GGA-PBE gives Ti<sub>6</sub>TaVC<sub>4</sub> in No. 8 a volume of 13.1 Å³/atom. r²SCAN gives Li<sub>2</sub>RhGa in No. 216 a volume of 13.1 Å³/atom. Measurements on it find a volume of 13.72 Å³/atom (diffraction). GGA-PBE predicts that Ba2Hf2Se3Te3 in P-6m2 (at 1 GPa) has a volumetric strain of -2.989 %. HSEsol gives orthorhombic cesium lead bromide in No. 62 (+2% uniaxial strain along [100], other dimensions held) a theoretical VBM–CBM gap of 3.67 eV. RPBE gives NbTaO<sub>4</sub> in No. 65 (at 2 GPa) a D(E) averaged from about 0.2 eV below to about 0.2 eV above E<sub>F</sub> of 0.515 states/eV per atom. HSE predicts that a sheet of GeCrTe3 (remark: doubtful: the step to a band edge, which was taken from another method's bands, may not hold here) has an electron affinity χ of 4.36 eV. MACE-MPA-0 (machine-learned potential) gives B2 rhodium aluminide a volume of 13.5 Å³/atom. GGA-PBE predicts that cubic CsPbF3 in Pm-3m (remark: doubtful; without LO-TO splitting) has a highest optical phonon frequency at Γ of 130 1/cm. PET-MAD-S 1.6 (machine-learned potential) gives ScGaN2 in P3m1 (at 3 GPa) a volume of 12.6 Å³/atom. PBE+D4 predicts that BiSe3 in R3m has a D(E) averaged from about 0.2 eV below to about 0.2 eV above E<sub>F</sub> of 0.715 states/eV per atom and an average band velocity magnitude at E<sub>F</sub> of 6.103 10⁵ m/s. MACE-MPA-0 (machine-learned potential) predicts that K2NbBiO6 in R3 (remark: without LO-TO splitting) has a highest optical phonon frequency at Γ of 646 1/cm. SevenNet-0 (machine-learned potential) predicts that B<sub>4</sub>AlNSb<sub>4</sub> in No. 160 (remark: without LO-TO splitting) has a highest optical phonon frequency at Γ of 953 1/cm.